Formula	Space group	System	Method	Remark	Result	expt.
Na2TlInI4	P2/m	-	PBEsol	-	formation energy -1.02 eV/atom	-
Mg2PbZnSe4	I-42m	-	PBEsol	-	volume 27.7 Å³/atom	-
ZrTaAlC	P6_3mc	-	WC	-	density of states within about 0.2 eV of the Fermi level 0.326 states/eV per atom	-
Sr4Au4InAg3	P1	-	LDA	-	density of states within about 0.4 eV of the Fermi level 0.458 states/eV per atom	-
CaPdRuGe2	I-4m2	-	AM05	-	calculated band gap 0.00 eV	-
LaPdSi	P-6m2	+2.4% uniaxial strain along [1-100]	r²SCAN	without LO-TO splitting	highest zone-center phonon frequency 293 cm-1	-
calcium ferrite-type SrIn2O4	-	under biaxial strain of -3% in the (010) plane, other dimensions fixed	r²SCAN	-	static dielectric constant 11.6	unstrained SrIn2O4 (Pnma): static permittivity = 12.3 (polycrystal, 96.5% dense, microwave dielectric measurement)
AgZn2Al3	P2/m	-	PBEsol	-	density of states within about 0.4 eV of the Fermi level 0.314 states/eV per atom; highest zone-centre vibration of the computed cell 312.1 cm⁻¹	-
CaAgGaSe2S	P1	-	PBEsol	-	mean electron effective mass 0.17 m_e	-
InAl4As2Sb3	Cm	+1% uniaxial strain along [010]	CAM-B3LYP	-	calculated smallest direct gap 4.352 eV	-
GdCuOSe	P4/nmm	-	PBEsol+SOC	-	net magnetic moment 1.74 μB/atom	-
In2GaAl2Sb5	Imm2	-	r²SCAN	-	mean electron effective mass 0.05 m_e	-
As4S3O	P1	+1.5% (001) biaxial strain	r2SCAN+D3(BJ)	-	longest distance from S to its first shell of neighbours 2.337 Å; strain normal to the (001) plane -0.958 %	-
Pb4CdTe5	I4/m	-	TASK	-	hole mass (harmonic mean over directions) 0.227 m_e	-
MgYZn2In	F222	-	rMS-RPBEl	-	density of states within about 0.4 eV of the Fermi level 0.461 states/eV per atom	-
Ga5AlN4Sb2	Pmm2	-	HSE06	without LO-TO splitting	highest zone-center phonon frequency 706 cm-1	-
Ga5AlN4P2	P3m1	-	PBEsol	-	elastic constant C33 272.7 GPa; elastic constant C44 59.04 GPa; Poisson's ratio (Hill average) 0.281; Vickers hardness (empirical estimate) 10.32 GPa; longitudinal speed of sound in a polycrystal 6.752 km/s; transverse speed of sound in a polycrystal 3.724 km/s	-
hexagonal ZnTe	P6_3mc	+2.4% (10-10) biaxial strain	PET-MAD-S 1.6 (machine-learned potential)	-	energy relative to the unstrained cell 9.396 meV/atom; mean in-plane stress, positive in tension 2.126 GPa	-
TaCu6Al	P4/mmm	-	PBEsol	without LO-TO splitting	highest zone-center phonon frequency 302 cm-1	-
ilmenite-type MgSnO3	-	-	DD-r2SCANH	-	calculated band gap 5.93 eV	MgSnO3 (phase not stated): optical gap = 3.38 eV (film, direct allowed, spray-deposited from 1:1 Mg:Sn solution, annealed at 500 C, Tauc plot)
Ba2Ag2SeTeH2	P4mm	-	HISS+SOC	-	calculated smallest direct gap 2.503 eV; hole mass (harmonic mean over directions) 0.611 m_e; shear modulus (Hill average) 21.37 GPa; Young's modulus (Hill average) 54.19 GPa; elastic constant C11 85.36 GPa; elastic constant C12 19.38 GPa	-
SrLaAu2P2	P-3m1	at the lattice parameters of SrLaPt2P2	r²SCAN	-	mean distance to the nearest neighbour 2.677 Å; mean distance from the Au site to its 3 nearest neighbours 2.410 Å	-
WZ GaAs	-	under biaxial strain of +3% in the (11-20) plane, other dimensions fixed	Tersoff (force field)	without LO-TO splitting	highest zone-center phonon frequency 324 cm-1	GaAs (P63mc): highest zone-centre phonon = 267 cm⁻¹ (nanostructure, Raman scattering at room temperature)
ZrZnPb2	P4/mmm	P = 1.5 GPa	PBEsol	without LO-TO splitting	highest zone-center phonon frequency 167 cm-1	-